DFT results

r2SCAN gives orthorhombic Hg1 Pb1 Tl1 Y1 (Pmmm, orthorhombic) a volume of 26.1 Å³ per atom.
Experiment gives Be1 O1 (P63mc) a volume of 6.90 Å³/atom (diffraction). r2SCAN predicts that orthorhombic Be1 O1 (Pbam, orthorhombic) has a volume of 7.0 Å³ per atom.
r²SCAN+rVV10 predicts that tetragonal Ba2 S2 Te2 Zr1 (I4/mmm, tetragonal) has a volume of 31.4 Å³ per atom.
r2SCAN predicts that KCdZn3P3 (R3m) has a volume of 21.2 Å³ per atom.